Task: estimate the rigid-ion Morse (force field) result for the (100) facet of ordered Sn₀.₅Ge₀.₅O₂ [Pmn2₁] (6.2 Å film).
Answer: E_surf 2.00 J/m2

Q: What does PBEsol give for RbBF₄ [Cmcm]?
A: The formation energy per atom is -3.05 eV/atom.
Measurements on RbBF4 (Pnma) find a formation enthalpy of -1880 kJ/mol (298.15 K, National Bureau of Standards critical evaluation of thermochemical measurements).

Task: estimate the PET-OMat-S (machine-learned potential) result for LiMnAsO₄ [I4̄].
Answer: bulk elastic modulus 50 GPa

Task: estimate the r²SCAN+rVV10 result for a sheet of Sb4SSe2Te3 [Cm] (1 layer) (remark: doubtful: it includes the strain energy of another functional's geometry).
Answer: formation energy per atom -0.13 eV/atom

Task: estimate the PBEsol result for the (001) facet of Li₂Pt₃B [P4₃32] (5.1 Å film).
Answer: nearest-neighbor distance averaged over all atoms 2.249 angstrom, film thickness t from the outermost nuclear positions 4.565 angstrom and shortest interatomic distance d_min 2.050 angstrom

Q: What does r²SCAN give for the (10-10) surface of AuInO2 [R-3m] (5.7 Å film)?
A: The E_surf is 1.44 J/m2.

Task: estimate the PBEsol result for the (110) facet of KNaSe [F4̄3m] (10.3 Å film).
Answer: ionization potential (IP) 3.85 eV

Q: What does r²SCAN give for TaGeSi [Cm]?
A: The avg. distance from Ta to its 10 NNs is 2.735 angstrom.

Q: What does PBEsol give for the point defect In(Ti) in cubic perovskite SrTiO₃ (25% In)?
A: The cell length a is 3.959 angstrom, the average bond length at the dopant site (6 nearest neighbors) is 2.084 angstrom and the ΔV/V (per-atom volumes) is 5.640 %.

Task: estimate the PBE+D4 result for an isolated sheet of ordered InTe₀.₅Se₀.₅ [R3m] (2 layers) (remark: doubtful).
Answer: ionization potential (IP) 5.06 eV

Task: estimate the PBE result for MnNiTi₂O₆ [R3].
Answer: largest on-site spin moment 3.775 μ_B

Q: What does HSE06 give for the (100) facet of ordered GaP₀.₅Sb₀.₅ [Pmn2₁] (8.3 Å film)?
A: The theoretical smallest valence-to-conduction band gap at the same k-point is 2.215 eV.